Calculated properties

NbTiCN [P3m1] by r2SCAN → electronic DOS in a window of about ±0.2 eV centered on the Fermi energy 0.404 states/eV per atom, average Fermi velocity 3.459 10⁵ m/s, polycrystalline shear modulus in the Voigt-Reuss-Hill approximation 163.3 GPa, Young's modulus E in the Hill approximation 408.9 GPa, C11 492.8 GPa, C12 115.8 GPa; vs measured: NbTiCN (alloy, Fm-3m): Young's modulus = 460 GPa (sound velocity)
Hf2NbN3 [P-3m1] by PBEsol → ρλ product along [001] 9.331 10⁻¹⁶ Ω m²
Hf3CN2 [P-3m1] by r2SCAN+D3(BJ) → electronic DOS in a window of about ±0.2 eV centered on the Fermi energy 0.248 states/eV per atom
fluorite-type platinum dialuminide, biaxially strained by +4.5% in the (110) plane by r2SCAN → mean atomic volume 17.6 Å3/atom; vs measured: unstrained PtAl2 (Fm-3m): volume = 17.20 Å³/atom (diffraction)
chalcopyrite zinc germanium phosphide by PET-OMAD-S (machine-learned potential) → C44 60.22 GPa, Poisson's ratio (Voigt–Reuss–Hill average) 0.255, longitudinal wave velocity of the polycrystalline aggregate 5.824 km/s, isotropic aggregate VS 3.340 km/s, θD^el 409.0 K; vs measured: Debye temperature = 428 K (low-temperature limit, T to 0 K)
wurtzite ZnS [P63mc], +2.4% uniaxial strain along [0001], other dimensions held by HSE06@PBE → calculated electronic band gap 3.27 eV; vs measured: unstrained ZnS (2H, P63mc): band gap = 3.91 eV (2 K, gap at Gamma)
ZnH2O2 [P-3m1] by PET-MAD-S 1.6+D3(BJ) (machine-learned potential) → mean atomic volume 7.9 Å3/atom; vs measured: ZnH2O2 (P212121): volume = 10.72 Å³/atom (298 K, diffraction)
HfMoC2 [P-4m2] by vdW-DF-cx → E_form 0.03 eV per atom